With HSE06, we obtain for Lu2Pt2O7 (space group Fd-3m) (-3.6% equibiaxial strain in (111), other strain components zero) a calculated energy band gap of 3.47 eV. As measured, unstrained InSe (P63/mmc) has a band gap of 1.27 eV (300 K, optical absorption). With GLLB-SC, we obtain for β-InSe (space group P63/mmc) (+2.4% shear strain between [1-100] and [11-20]) a calculated energy band gap of 1.17 eV. With OFR2, we obtain for Hf2PtS2Se4 (space group Cm) (uniaxially strained by +2% along [001], zero transverse strain) a calculated energy band gap of 0.89 eV. Calculations on Fe2S3 (iron sesquisulfide) (space group R-3) with HSE06 yield a calculated energy band gap of 0.00 eV. Calculations on LaFI2 (space group P63/mmc) with LDA yield a calculated energy band gap of 2.50 eV. With LDA, we obtain for NbV2C2 (space group R-3m) a calculated energy band gap of 0.00 eV. Calculations on Fe3Pt2Pd3 (space group P-4m2) with r2SCAN yield a calculated energy band gap of 0.00 eV. With r2SCAN, we obtain for ordered Al0.5Ga0.5B2 (space group Immm) a calculated energy band gap of 0.00 eV. Calculations on NiPtCuAl3 (space group Pmm2) with SG4 yield a calculated energy band gap of 0.00 eV. As measured, InBr (Cmcm) has a band gap of 2.13 eV (single crystal, 2 K, wavelength-modulated absorption). With HSE06, we obtain for InBr (indium(I) bromide) (space group Pm-3m) a calculated energy band gap of 1.62 eV. With PBEsol, we obtain for CaAu4In2 (space group I4/mmm) (lattice fixed to that of CaAu4Ag2) a calculated energy band gap of 0.00 eV. With r2SCAN+rVV10, we obtain for Sc3Hf2TaCo6 (space group Cmmm) (lattice fixed to that of Sc3Hf2TaIr6) a calculated energy band gap of 0.00 eV. Calculations on TiWB2 (space group Amm2) with SCAN yield a calculated energy band gap of 0.00 eV. With r2SCAN+rVV10, we obtain for BaCdO2 (space group P4/mmm) a calculated energy band gap of 0.00 eV. With HSE06+D3(BJ), we obtain for PoSe2 (space group C2/m) a calculated energy band gap of 0.87 eV. Calculations on C6H8Br2N2Ni (space group P2/c) (lattice fixed to that of C6H8Cl2N2Ni) with HSE06 yield a calculated energy band gap of 3.46 eV.